Calculated properties

Q: What does r²SCAN give for Mg3Pd13Si2 (space group P4/mmm)?
A: The ΔE_f is -0.57 eV atom⁻¹.

Task: estimate the r²SCAN result for Ni3Hg2Ga2 (space group I4/mmm).
Answer: volume per atom 14.4 Å^3/atom

Task: estimate the r²SCAN result for Zr6C5O (space group C2/m).
Answer: mass density 6.68 g/cc, energy above the lowest-energy combination of other phases -21 meV atom⁻¹, crystal binding energy relative to isolated atoms 7.63 eV atom⁻¹ and DOS at E_F 0.21 per eV per atom

Q: What does r2SCANh give for Tl4Sr8PdNb10WO40 (space group P4/m)?
A: The calculated E_g is 1.96 eV.

Q: What does r²SCAN give for ScTiGa4 (space group I-4m2)?
A: The ΔE_f is -0.52 eV atom⁻¹.

Task: estimate the r²SCAN result for SrLa6Zr7N14 (space group R-3).
Answer: mass density 7.13 g/cc, crystal binding energy relative to isolated atoms 6.45 eV atom⁻¹ and DOS at E_F 0.26 per eV per atom

Q: What does r²SCAN give for Ru3B2 (space group P-62m)?
A: The magnetic moment per atom is 0.00 μB per atom.

Task: estimate the a calculation of effective masses (r2SCAN on HSE06's structure, without spin-orbit coupling) result for TlBaSnTaO6 (space group F-43m).
Answer: splitting between the spin-up and spin-down conduction band minima 0.00 eV, energy of the next band above the CBM at the same k-point, relative to the CBM 0.82 eV, smallest separation ΔE_min to the next band for near-edge hole states 1.14 eV, m_h* along the lightest direction 1.15 mₑ, m_h* along the heaviest direction 1.15 mₑ and energy separation between the VBM and the opposite-spin valence band edge 0.00 eV

Q: What does r²SCAN give for GdNi4Al (space group Cmmm)?
A: The mass density is 8.31 g/cc, the energy above the lowest-energy combination of other phases is -25 meV atom⁻¹, the crystal binding energy relative to isolated atoms is 4.84 eV atom⁻¹ and the DOS at E_F is 0.44 per eV per atom.

Task: estimate the HSE06+D3 result for Be4BO4N (space group R3m).
Answer: calculated smallest direct gap 8.26 eV, mass density 3.22 g/cc and energy above the lowest-energy combination of other phases 66 meV atom⁻¹

Q: What does r2SCAN+U give for Sc2V2O7 (space group Fd-3m)?
A: The compression modulus is 223 GPa.

Q: What does r²SCAN give for the Mg11Zn4TiS16 (100) surface (space group I4/mmm)?
A: The E_surf is 0.50 J/m2.

Q: What does HSE06 give for KYHfTiO6 (space group P21/c)?
A: The calculated E_g is 3.18 eV.

Q: What does HSE06 give for Ca4GdCdTh3Br23 (space group Pm)?
A: The calculated E_g is 2.80 eV.

Task: estimate the r²SCAN result for Ti2PbBi (space group C2).
Answer: volume per atom 24.9 Å^3/atom

Q: What does r2SCAN+rVV10 give for NaSnP (space group R3m)?
A: The mass density is 3.77 g/cc, the energy above the lowest-energy combination of other phases is 13 meV atom⁻¹ and the crystal binding energy relative to isolated atoms is 3.10 eV atom⁻¹.

Q: What does r²SCAN give for RbAl6Si2F27 (space group P-6m2)?
A: The volume per atom is 15.4 Å^3/atom.

Q: What does HSEsol give for Ag8In8AsTe7S7I (space group P1) (no spin)?
A: The ΔE_f is -0.40 eV atom⁻¹.

Q: What does r²SCAN give for Ca5Sb3 (space group P63/mcm)?
A: The maximum atomic magnetic moment μ_max is 0.07 μ_B, the magnetization is 0.04 T and the spin polarization ratio at the Fermi energy (absolute value) is 22 %.

Task: estimate the the study of doping limits (r2SCAN+rVV10, against HSE06's band edges) result for Li4ZnGe2Te3S4 (space group Cc).
Answer: E_CBM − E_pin for n-type doping 1.05 eV, lowest Fermi level attainable by p-type doping, referenced to the VBM 0.88 eV and doping limit (lesser of n-type and p-type) 0.88 eV

Task: estimate the HSE06 result for La2PdO4 (space group I41/acd).
Answer: volume per atom 15.0 Å^3/atom
In experiments on La2PdO4 (I4/mmm), the volume is 14.82 Å³/atom (diffraction).

Task: estimate the r2SCAN+rVV10 result for the ZrSnS3 (103) surface (space group Pnma).
Answer: E_surf 0.29 J/m2

Task: estimate the an optimally tuned hybrid with spin-orbit coupling result for Cs2Zn3S4 (space group Ibam).
Answer: calculated E_g 4.76 eV

Task: estimate the r²SCAN result for the Mg8ZrHg7 (114) surface (space group Pmm2) (remark: on the second side of (114), with the saddle 0.12 eV below the gas).
Answer: H2 dissociation barrier starting from the gas-phase molecule at the r2SCAN level 0 eV